DFT results

Calculations on a (100) slab of GaAlO$_{3}$ (gallium aluminum oxide) (roughly 12 angstroms thick, using the ordered phase's crystallographic axes, outermost aluminum atoms replaced by indium) with BLYP yield an ionization potential of 6.48 eV.
Calculations on the (0 1 0) facet of SnMgO$_{2}$ (tin magnesium oxide) (space group No. 11) (7.0 Å thick film) with PBEsol yield an ionization potential of 4.63 eV.
Calculations on the (11$\bar{2}$0) facet of CdHfO$_{3}$ (cadmium hafnium oxide) (space group No. 161) (11.0 Å thick film) with PBE yield an ionization potential of 6.33 eV.
With AM05, we obtain for the (1 1 0) facet of C-type Lu$_{2}$Si$_{2}$O$_{7}$ (15.9 Å thick film) an ionization potential of 6.48 eV.
Calculations on the (0 1 0) facet of HfZrSe$_{4}$ (hafnium zirconium selenide) (space group No. 11) (7.9 Å thick film) with PBEsol yield an ionization potential of 5.18 eV.
Calculations on the (11-20) surface of KYS2 (space group R-3m) (10.1 Å film) with revPBE yield an ionization potential of 4.34 eV.
Calculations on the (11$\bar{2}$0) facet of CdSnP$_{2}$ (cadmium tin phosphide) (space group No. 160) (4.2 Å thick film) with PBE+D3(BJ) yield an ionization potential of 5.47 eV.
With PBE, we obtain for the (11$\bar{2}$0) facet of Cd$_{2}$PCl (space group No. 156) (6.4 Å thick film) an ionization potential of 5.24 eV.
Calculations on a 2D sheet of SnTe (tin telluride) (space group No. 166) (1 ML) with HSEsol yield an ionization potential of 4.71 eV.
Calculations on the (1 0 0) facet of HfZrO$_{4}$ (hafnium zirconium oxide) (space group No. 4) (15.1 Å thick film) with HSE06@PBE yield an ionization potential of 8.42 eV.
With LDA, we obtain for a 2D sheet of Ga$_{4}$Te$_{2}$SeS (space group No. 8) (3 layers thick) (remark: doubtful) an ionization potential of 5.20 eV.
Calculations on a (11-20) film of LaLuO3 (about 8 Å thick (on the ordered crystal's own axes), with Al for the outermost La) with PBE yield an ionization potential of 6.68 eV.
Calculations on the (1 0 0) facet of Al$_{5}$P$_{2}$As$_{3}$ (space group No. 119) (7.9 Å thick film) with PBEsol yield an ionization potential of 5.46 eV.
Calculations on a 2D sheet of hexagonal GeSb$_{2}$Te$_{4}$ (2 layers thick) with r²SCAN yield an ionization potential of 4.57 eV.
Calculations on the (110) surface of zinc-blende GaP (space group F-43m) (3.9 Å film) with PBEsol yield an ionization potential of 5.57 eV. As measured, it has an ionisation energy of 5.98 eV (single crystal, (110) face, 1x1 surface).
With r²SCAN+D3(BJ), we obtain for a sheet of Sb3GaSe4Te2 (space group Cm) (2 layers) (remark: doubtful) an ionization potential of 4.81 eV.
With PBE+D3(BJ), we obtain for a 2D sheet of In$_{2}$TeSe (space group No. 160) (2 layers thick) (remark: doubtful) an ionization potential of 5.07 eV.
With LDA, we obtain for the (1 1 0) facet of Ga$_{2}$PSb (space group No. 31) (10.7 Å thick film) an ionization potential of 4.97 eV.
With SCAN, we obtain for the (0 1 0) facet of In$_{2}$AlPAs$_{2}$ (space group No. 44) (18.7 Å thick film) an ionization potential of 5.15 eV.
With PBEsol, we obtain for Pb substituting for Ge in a sheet of GeS (substituted fraction x = 1/16) (remark: doubtful) an ionization potential of 5.11 eV.
Calculations on a 2D sheet of rhombohedral GeSe (1 ML) with HSE06 (remark: doubtful) yield an ionization potential of 6.61 eV. Experimentally, GeSe (orthorhombic (GeS-type, Pnma)) has an ionisation energy of 5.47 eV (photoemission).
With LDA, we obtain for a sheet of CdSn3O4 (space group Amm2) (2 layers) (remark: doubtful) an ionization potential of 5.24 eV.
Calculations on a 2D sheet of GeCrTe$_{3}$ (space group No. 148) (1 ML) with rev-vdW-DF2 yield an ionization potential of 5.09 eV.
Calculations on the (11$\bar{2}$0) facet of Pb$_{2}$TeS (space group No. 166) (10.9 Å thick film) with optB88-vdW yield an ionization potential of 4.48 eV.
With PBE, we obtain for the (1 0 0) facet of Zn$_{2}$CdS$_{3}$ (zinc cadmium sulfide) (space group No. 36) (5.9 Å thick film) an ionization potential of 6.40 eV.
With LDA, we obtain for the (0 0 1) facet of CsI$_{3}$ (cesium iodide) (space group No. 62) (5.0 Å thick film) an ionization potential of 6.21 eV.
Calculations on the (110) surface of NaAgO (space group I4/mmm) (13.2 Å film) with PBEsol yield an ionization potential of 3.99 eV.
With PBEsol, we obtain for the (0 0 1) facet of KSbO$_{2}$ (space group No. 15) (4.6 Å thick film) an ionization potential of 4.54 eV.
Calculations on the (110) surface of chalcopyrite NaPN2 (space group I-42d) (7.0 Å film) with LDA yield an ionization potential of 5.49 eV.
With PBE, we obtain for the (0 0 1) facet of baddeleyite-type TaNO (7.7 Å thick film) an ionization potential of 6.84 eV.
Calculations on a 2D sheet of MgSn$_{3}$O$_{4}$ (magnesium tin oxide) (space group No. 25) (2 layers thick) with rev-vdW-DF2 (remark: doubtful) yield an ionization potential of 4.97 eV.
With LDA, we obtain for a sheet of CdCl2 (space group R-3m) (2 layers) an ionization potential of 8.14 eV.